{"compound": "tetragonal SnO", "observed": "volume 17.46 Å³/atom (diffraction)", "method": "SCAN", "volume per atom [A^3/atom]": 17.6}
{"compound": "rutile NiF2", "space_group": "P42/mnm", "observed": "ordered moment 2 μB (rutile, for Ni)", "method": "revPBE+D3", "remark": "D3 may have made this false", "spin moment per Ni atom [Bohr magnetons]": 1.62}
{"compound": "wolframite-type MnWO4", "observed": "highest zone-centre phonon 885 cm⁻¹ (Raman scattering)", "method": "LDA", "remark": "without LO-TO splitting", "highest phonon wavenumber at q = 0 (without LO–TO splitting) [cm^-1]": 768}
{"compound": "tetragonal Cs2PdSe8", "space_group": "I4_1/acd, tetragonal", "method": "PBE0", "heat of formation [eV per atom]": -0.60}